CdZn4Se2Te3 (C2/m), pressure: 1.5 GPa by DFT-r2SCAN => volume 22.5 Å³/atom
C4H8N2O3 (P2_1), pressure: 3 GPa by r2SCAN+D3(BJ) => volume 7.1 Å³/atom [lab value: C4H8N2O3 (P21) at ambient pressure: volume 8.03 Å³/atom (90 K, diffraction)]